Simulation summary

Q: What does r2SCAN+rVV10 give for CuAu-ordered AgInSe2 [P-4m2] (+3% biaxial strain in the (110) plane) (remark: without LO-TO splitting)?
A: The highest zone-center phonon frequency is 214 cm-1.
Experimentally, unstrained AgInSe2 (I-42d) has a highest zone-centre phonon of 219 cm⁻¹ (single crystal, polarised far-infrared reflectivity at room temperature).

Task: estimate the PET-OMat-S+D3(BJ) (machine-learned potential) result for Ga₂TeSe [No. 160] (+2.25% uniaxial strain along [1-100]) (remark: without LO-TO splitting).
Answer: highest zone-center phonon frequency 283 cm-1

Task: estimate the LDA result for SnSi₂Ge₃ [No. 119] (+1% biaxial strain in the (001) plane) (remark: without LO-TO splitting).
Answer: highest zone-center phonon frequency 389 cm-1

Task: estimate the PBEsol result for Hf3NbC4 [Pm-3m] (remark: without LO-TO splitting).
Answer: highest zone-center phonon frequency 597 cm-1

Task: estimate the LDA result for KMgSb [No. 129] (-4.5% biaxial strain in the (110) plane) (remark: without LO-TO splitting).
Answer: highest zone-center phonon frequency 282 cm-1

Q: What does r2SCAN give for LaB6 [Pm-3m] (+4.5% shear strain between [110] and [001]) (remark: without LO-TO splitting)?
A: The highest zone-center phonon frequency is 1260 cm-1.
Experiment gives unstrained LaB6 (Pm-3m) a highest zone-centre phonon of 1258 cm⁻¹ (A1g, highest Raman-active mode, Raman scattering).

Task: estimate the r2SCAN result for YScN2 [P4/mmm] (+2% uniaxial strain along [110]) (remark: without LO-TO splitting).
Answer: highest zone-center phonon frequency 538 cm-1

Q: What does GFN1-xTB (tight binding) give for zinc-blende SiGe [F-43m] (remark: without LO-TO splitting)?
A: The highest zone-center phonon frequency is 332 cm-1.
Experiment gives Si0.5Ge0.5 (diamond-type random alloy, Fd-3m) a highest zone-centre phonon of 490 cm⁻¹ (film, 300 K, Raman scattering).

Task: estimate the PBE result for c-BN (+2% biaxial strain in the (001) plane, other dimensions held) (remark: without LO-TO splitting).
Answer: highest zone-center phonon frequency 988 cm-1
Experiment gives unstrained BN (F-43m) a highest zone-centre phonon of 1054 cm⁻¹.

Task: estimate the PBE result for Sr₂HfSnO₆ [No. 87] (remark: without LO-TO splitting).
Answer: highest zone-center phonon frequency 766 cm-1

Task: estimate the PBE+D3(BJ) result for PbSnP2 [R3m] (+1.5% biaxial strain in the (0001) plane) (remark: without LO-TO splitting).
Answer: highest zone-center phonon frequency 362 cm-1

Task: estimate the r2SCAN result for zincblende HgSe [No. 216] (remark: without LO-TO splitting).
Answer: highest zone-center phonon frequency 115 cm-1
Experiment gives HgSe (F-43m) a highest zone-centre phonon of 132 cm⁻¹ (far-infrared reflectivity).

Task: estimate the LDA result for SnZnO2 [P4mm] (remark: without LO-TO splitting).
Answer: highest zone-center phonon frequency 548 cm-1

Task: estimate the r2SCAN result for BaSrTi₂O₆ [No. 8] (remark: without LO-TO splitting).
Answer: highest zone-center phonon frequency 752 cm-1

Task: estimate the PBEsol result for TaN [P63/mmc] (remark: without LO-TO splitting).
Answer: highest zone-center phonon frequency 674 cm-1

Q: What does PBE give for cubic NbN (at 12 GPa) (remark: without LO-TO splitting)?
A: The highest zone-center phonon frequency is 421 cm-1.